Calculated properties

| Compound | Symmetry | Case | Functional | Remark | Result | experiment |
|---|---|---|---|---|---|---|
| La2SiO5 | C2/c | +1.5% biaxial strain in the (001) plane | HSE12s | - | calculated energy gap 5.77 eV | La2SiO5 (P21/c): optical gap = 4.94 eV (undoped, indirect Tauc plot, diffuse reflectance) |
| FePd₅ | Cmmm | - | PBEsol+DMFT | - | maximum dynamically screened moment of a d shell in the paramagnetic state 3.043 Bohr magnetons; max. d-shell μ_inst 3.144 Bohr magnetons | - |
| SrIn₂O₄ (strontium indate) | Ama2 | under biaxial strain of +0.75% in the (001) plane | DFT-HSE06 | - | calculated energy gap 2.83 eV | unstrained SrIn2O4 (tunnel structure, Pnma): band gap = 3.6 eV |
| ScFeSb | P63mc | spins alternating (0001) planes | DFT-PBEsol | - | density of states within about 0.4 eV of the Fermi energy 1.062 states/eV per atom; largest atomic spin magnetic moment 0.000 Bohr magnetons; energy relative to the ferromagnetically initialized state 66.76 meV per Fe atom | - |
| AgInSe₂ (silver indium selenide) | R3̄m | - | DFT-r2SCAN | - | formation energy from the elements -0.47 eV atom⁻¹ | AgInSe2 (I-42d): formation enthalpy = -241.8 kJ/mol |
| SiS₂ (silicon disulfide) | C2/m | - | SOGGA | - | K_0 76 GPa | - |
| UBiTe | P4/nmm | under biaxial strain of +2% in the (001) plane | PBEsol+SOC | - | density of states within about 0.2 eV of the Fermi energy 1.839 states/eV per atom; largest atomic spin magnetic moment 2.099 Bohr magnetons; largest absolute orbital contribution to an atom's magnetic moment 3.336 Bohr magnetons | - |
| Cs₃AuGe₄ | Pmmn | - | DFT-PBEsol | - | volume 35.3 Å³/atom | volume = 35.69 Å³/atom (diffraction) |
| Hg₄SSe₂Te | P2/m | - | DFT-PBEsol | doubtful | density of states within about 0.2 eV of the Fermi energy 0.501 states/eV per atom | - |
| β-antimony tetroxide | C2/c | - | AM05 | - | calculated E_g^dir 2.325 eV | SbO2 (Pna21): band gap = 3.26 eV (powder, UV-vis absorption at room temperature) |
| TiReSe₄ | P2/m | keeping the TiMnSe₄ lattice | rev-vdW-DF2 | - | density of states within about 0.2 eV of the Fermi energy 0.598 states/eV per atom | - |
| La₆Bi₃PTe₂ | C2/m | - | DFT-PBEsol | - | volume 32.9 Å³/atom | - |